First-principles data

ordered Cd0.5Zn0.5Se(11-20) slab (R3m), 10.3 Å film
functional: PBE+D3(BJ)
computed smallest direct gap: 1.505 eV
measured: bulk Cd0.5Zn0.5Se (alloy, F-43m): band gap = 2.1 eV (experimental value quoted from Adachi's 2009 compilation)

trirutile iron tellurate(001) slab, 9.0 Å film
functional: PBE+U
remark: not the ground state
largest spin moment on one atom: 4.117 μB